RS-DDH gives CaIrO3-type MgGeO3 a computed smallest direct gap of 5.538 eV and a median energy of the optical transitions of 13.78 eV. Experimentally, MgGeO3 (Pbca) has an optical gap of 5.68 eV (polycrystal, 295 K, diffuse reflectance).
GW (G0W0 from r2SCAN) gives LaSc3As4Se4 in #6 ((010) in-plane biaxial strain of +2.25%, no out-of-plane cell relaxation) a computed smallest direct gap of 0.988 eV.
optB88-vdW predicts that NaPbCoH6 in #216 has a computed smallest direct gap of 1.363 eV.
DFT-HSE06 gives Al7As3Sb4 in #146 a computed smallest direct gap of 2.296 eV.
r2SCAN+D3(BJ) predicts that cinnabar-type HgSe (under 0.5 GPa) has a computed smallest direct gap of 1.026 eV. In experiments on HgSe (F-43m) at ambient pressure, the band gap is 0.0 eV (zero-gap material).
GW (G0W0 from PBE) predicts that AlAs (-3% (001) biaxial strain) has a computed smallest direct gap of 2.833 eV. In experiments on unstrained AlAs (zincblende, F-43m), the smallest direct gap is 2.95 eV (300 K).
vdW-DF3-opt2 predicts that 2H-MoTe2 in #194 ((11-20) in-plane biaxial strain of +1.5%, no out-of-plane cell relaxation) has a computed smallest direct gap of 0.955 eV. Experiment gives unstrained MoTe2 (P63/mmc) a smallest direct gap of 1.03 eV (room-temperature photoluminescence).
r2SCAN+rVV10 predicts that Pb3O4 in #55 (+0.5% (001) biaxial strain) has a computed smallest direct gap of 1.930 eV.
DFT-HSE06 predicts that rhombohedral LaAlO3 in R-3c (+2% biaxial strain in the (10-10) plane, other dimensions held) has a computed smallest direct gap of 5.476 eV, an energy relative to the unstrained cell of 10.58 meV/atom and a mean in-plane stress, positive in tension of 8.310 GPa. Measurements on unstrained LaAlO3 (perovskite, R-3c) find a band gap of 5.6 eV.
M05 predicts that Cu2CdSiSe4 in #121 has a computed smallest direct gap of 2.474 eV.
DFT (LDA) predicts that ScAsSeTe2 in #166 has a computed smallest direct gap of 0.628 eV.
DFT-HSE06 predicts that K2SI3Br3 in #42 has a computed smallest direct gap of 1.867 eV.